| Crystal | Space group | Case | Theory | Remark | Result | observed |
|---|---|---|---|---|---|---|
| LiSbS2 | C2/c | - | PET-MAD-S 1.6 (machine-learned potential) | - | volume 21.6 Å³/atom | - |
| Sc3Ni13B2 | P6/mmm, hexagonal | - | PBE | - | volume 12.1 Å³/atom | - |
| stannite Ag2ZnSnS4 | - | shear strain of +3.6% between the [110] and [001] directions | SevenNet-l3i5+D3(BJ) (machine-learned potential) | without LO-TO splitting | top optical phonon 324 cm-1 | - |
| rock-salt LiH | - | shear strain of +5.4% between the [110] and [001] directions | PBEsol | without LO-TO splitting | top optical phonon 630 cm-1 | unstrained LiH (Fm-3m): highest zone-centre phonon = 592.4 cm⁻¹ |
| Nb5MoC3B3 | P3m1, trigonal | - | PET-MAD-S 1.6 (machine-learned potential) | - | energy of formation -0.54 eV/atom | - |
| GeSi5N8 | R-3m | +0.75% biaxial strain in the (0001) plane | PBEsol | - | energy relative to the unstrained cell 2.158 meV/atom; mean in-plane stress, positive in tension 5.568 GPa | - |
| PdRu3Ge4 | Pm, monoclinic | - | r2SCAN | - | density of states within about 0.2 eV of the Fermi level 0.427 states/eV per atom | - |
| TaNbN2 | P-6 | -2.4% biaxial strain in the (0001) plane | PBEsol | - | density of states within about 0.4 eV of the Fermi level 0.126 states/eV per atom; energy relative to the unstrained cell 27.64 meV/atom; mean in-plane stress, positive in tension -16.64 GPa | - |
| BeBrCl | Ima2, orthorhombic | uniaxial [001] strain of +2%, laterally clamped | PBE+D3(BJ) | - | calculated smallest direct gap 5.809 eV | - |
| TiNbCoAl5 | P4/mmm, tetragonal | - | SevenNet-l3i5 (machine-learned potential) | - | lowest optical phonon at the zone centre (negative if imaginary) -33.19 cm⁻¹ | - |
| AgAl | P3m1 | - | r2SCAN | - | density of states within about 0.2 eV of the Fermi level 0.251 states/eV per atom; mean Fermi velocity 8.384 10⁵ m/s | - |
| ZnSiS3 | - | 2D form | PBEsol | - | energy of formation -0.46 eV/atom | - |
| MgBi | P-6m2, hexagonal | biaxially strained by +1% in the (0001) plane | LDA | without LO-TO splitting | top optical phonon 210 cm-1 | - |
| Ni2Cu3Al3 | P4mm, tetragonal | at 5 GPa | r2SCAN | - | density of states within about 0.2 eV of the Fermi level 0.366 states/eV per atom | - |
| BaTaNb2O6 | Cm | - | BLYP | doubtful: it includes the strain energy of another functional's geometry | energy of formation -2.39 eV/atom | - |
| Mo2ZrN3 | P-3m1 | - | LDA | - | density of states within about 0.4 eV of the Fermi level 0.541 states/eV per atom | - |
| Zr2Ta | P3m1, trigonal | - | LDA | - | volume 19.8 Å³/atom | - |
| hexagonal K3Bi | P63/mmc | - | PW91 | doubtful: the gap is so narrow that the bands may be crossed or inverted | calculated smallest direct gap 0.071 eV | - |
| HfSnSe4 | P3m1, trigonal | at 1.5 GPa | PBE+D3(BJ) | - | lattice constant a 3.742 Å; lattice constant c 11.96 Å; density 7.021 g/cm³; mean distance to the nearest neighbour 2.682 Å; mean distance from the Hf site to its 6 nearest neighbours 2.671 Å | - |
| RhCo2Ni | Pmm2, orthorhombic | uniaxially strained by +2.4% along [010] | LDA | - | net moment 1.18 μB/atom | - |
| Ba2GaTaO6 | P4/mmm, tetragonal | - | WC | doubtful: it includes the strain energy of another functional's geometry | energy of formation -2.93 eV/atom | - |
| MoHf2C3 | P63mc | - | r2SCAN | - | density of states within about 0.4 eV of the Fermi level 0.643 states/eV per atom | - |
| AgCrS2 | R3m | - | r2SCAN | - | volume 18.3 Å³/atom | volume = 18.11 Å³/atom (diffraction) |
| Ti2SiN | R-3m, rhombohedral | - | r2SCAN | - | energy of formation -1.20 eV/atom | - |
| GeBiSbS4 | R3m | - | LDA | doubtful: the gap is so narrow that the bands may be inverted | mean electron mass 0.20 m_e | - |
| HfGeSiO6 | P2 | - | PBE | - | volume 18.4 Å³/atom | - |
| V2Mo2O11 | R-3m, rhombohedral | - | PBE+D3(BJ) | doubtful | hole mass (harmonic mean over directions) 2.099 m_e | - |
| Co2HfSi2 | I4/mmm, tetragonal | - | PBEsol | - | density of states within about 0.2 eV of the Fermi level 0.492 states/eV per atom | - |
| Nb5TiC3B3 | P3m1, trigonal | at 7.5 GPa | r2SCAN | - | volume 11.2 Å³/atom | - |
| MnSnN2 | C2/m | - | MACE-MPA-0 (machine-learned potential) | - | shear modulus (Hill average) 39.53 GPa; Young's modulus (Hill average) 107.1 GPa; Poisson's ratio (Hill average) 0.355; longitudinal speed of sound in a polycrystal 5.024 km/s; transverse speed of sound in a polycrystal 2.382 km/s; elastic Debye temperature 348.3 K | - |
| CsCl-type TlBr | Pm-3m, cubic | - | PBEsol | - | hole mass (harmonic mean over directions) 0.308 m_e | hole mass = 0.7 m_e (cubic, polaron) |
| BiGaSe2Te | R3m | - | PET-OMAD-S+D3(BJ) (machine-learned potential) | - | lowest optical phonon at the zone centre (negative if imaginary) 45.28 cm⁻¹ | - |